First-principles data

1. Mo<sub>2</sub>K<sub>3</sub>O<sub>7</sub>Cl [P6<sub>3</sub>/mmc, #194]: DFT-PBEsol elastic constant C<sub>33</sub> 83.81 GPa, elastic constant C<sub>44</sub> 8.64 GPa, VRH Poisson's ratio 0.327, isotropic aggregate V<sub>P</sub> 3.634 km/s, transverse elastic wave velocity in the polycrystal 1.841 km/s, θ<sub>D</sub>^el 233.7 K
2. InGaP2 [P-4m2], on the lattice of InGaAs2: DFT-PBEsol elastic constant C<sub>33</sub> 80.15 GPa, elastic constant C<sub>44</sub> 44.19 GPa, VRH Poisson's ratio 0.166, isotropic aggregate V<sub>P</sub> 4.744 km/s, transverse elastic wave velocity in the polycrystal 3.003 km/s, θ<sub>D</sub>^el 334.8 K
3. TaP [P-6m2]: DFT-r2SCAN elastic constant C<sub>33</sub> 448.4 GPa, elastic constant C<sub>44</sub> 202.7 GPa, VRH Poisson's ratio 0.241, isotropic aggregate V<sub>P</sub> 5.900 km/s, transverse elastic wave velocity in the polycrystal 3.446 km/s, θ<sub>D</sub>^el 453.4 K
4. tetragonal rutile tin dioxide: DFT-PBE elastic constant C<sub>33</sub> 376.2 GPa, elastic constant C<sub>44</sub> 84.61 GPa; vs observed: C33 = 449.6 GPa (single crystal), C44 = 103.7 GPa (single crystal)
5. AlGaScN<sub>3</sub> [P3m1, #156]: DFT-PBEsol elastic constant C<sub>33</sub> 505.0 GPa, elastic constant C<sub>44</sub> 118.3 GPa, hole effective mass (harmonic mean over directions) 0.682 m₀
6. RbCs<sub>2</sub>Cl<sub>3</sub> [I4/mmm, #139]: DFT-PBE elastic constant C<sub>33</sub> 27.91 GPa, elastic constant C<sub>44</sub> 4.31 GPa
7. WSnS<sub>2</sub>Se<sub>2</sub> [P3m1, #156]: rVV10 elastic constant C<sub>33</sub> 43.85 GPa, elastic constant C<sub>44</sub> 11.03 GPa, VRH Poisson's ratio 0.266
8. NbSiC<sub>2</sub> [P6<sub>3</sub>mc, #186]: DFT-PBE elastic constant C<sub>33</sub> 325.4 GPa, elastic constant C<sub>44</sub> 64.40 GPa
9. Ga<sub>2</sub>InScO<sub>6</sub> [R3, #146]: DFT-PBEsol elastic constant C<sub>33</sub> 244.0 GPa, elastic constant C<sub>44</sub> 68.64 GPa, VRH Poisson's ratio 0.318, isotropic aggregate V<sub>P</sub> 6.826 km/s, transverse elastic wave velocity in the polycrystal 3.528 km/s, θ<sub>D</sub>^el 531.2 K
10. Sr2SbNbO6 [P4/mmm]: DFT-PBE elastic constant C<sub>33</sub> 216.7 GPa, elastic constant C<sub>44</sub> 20.31 GPa
11. IrO<sub>2</sub> (iridium oxide) [P4<sub>2</sub>/mnm, #136]: optB88-vdW elastic constant C<sub>33</sub> 620.0 GPa, elastic constant C<sub>44</sub> 100.2 GPa, VRH Poisson's ratio 0.361
12. wurtzite boron nitride: DFT-PBE elastic constant C<sub>33</sub> 1014 GPa, elastic constant C<sub>44</sub> 330.5 GPa, VRH Poisson's ratio 0.118, calculated Vickers hardness (empirical relation) 57.86 GPa, isotropic aggregate V<sub>P</sub> 16.01 km/s, transverse elastic wave velocity in the polycrystal 10.54 km/s; vs observed: Knoop hardness = 34 GPa (wurtzite (w-BN)), longitudinal speed of sound = 16000 m/s (wurtzite, orientational average, inelastic X-ray scattering), transverse speed of sound = 11450 m/s, or 11.45 km/s (wurtzite, orientational average, inelastic X-ray scattering); BN (cubic, F-43m): Poisson's ratio = 0.15
13. 2H-SiC [P63mc]: DFT-PBE elastic constant C<sub>33</sub> 533.3 GPa, elastic constant C<sub>44</sub> 151.6 GPa, VRH Poisson's ratio 0.164, calculated Vickers hardness (empirical relation) 27.94 GPa, isotropic aggregate V<sub>P</sub> 12.05 km/s, transverse elastic wave velocity in the polycrystal 7.639 km/s; vs observed: SiC (phase not stated): Vickers hardness = 2400 kgf/mm², or 23.54 GPa (ceramic, 97% dense), longitudinal speed of sound = 11.7 km/s (ceramic, armour-grade tile, density 3.155 g/cm3, ultrasonic), transverse speed of sound = 7.27 km/s; SiC (α, P63mc): Poisson's ratio = 0.168
14. O3-NaCoO2 [R-3m]: DFT-r2SCAN elastic constant C<sub>33</sub> 245.9 GPa, elastic constant C<sub>44</sub> 85.07 GPa, VRH Poisson's ratio 0.231, isotropic aggregate V<sub>P</sub> 7.657 km/s, transverse elastic wave velocity in the polycrystal 4.529 km/s, θ<sub>D</sub>^el 710.9 K
15. wurtzite InP [P63mc]: DFT-PBEsol elastic constant C<sub>33</sub> 130.1 GPa, elastic constant C<sub>44</sub> 26.51 GPa, VRH Poisson's ratio 0.293, calculated Vickers hardness (empirical relation) 4.826 GPa, isotropic aggregate V<sub>P</sub> 4.785 km/s, transverse elastic wave velocity in the polycrystal 2.588 km/s; vs observed: InP (F-43m): Poisson's ratio = 0.292 (isotropic average of measured elastic constants), longitudinal speed of sound = 5.13 km/s; InP (zinc blende, F-43m): microindentation hardness = 430 kgf/mm² (20 g load, PMT-3 microhardness tester); InP (zincblende, F-43m): transverse speed of sound = 3.1 km/s (300 K)
16. GaSc<sub>2</sub>N<sub>3</sub> [P-3m1, #164], keeping the Sc<sub>2</sub>AlN<sub>3</sub> lattice: DFT-PBEsol elastic constant C<sub>33</sub> 476.4 GPa, elastic constant C<sub>44</sub> 114.2 GPa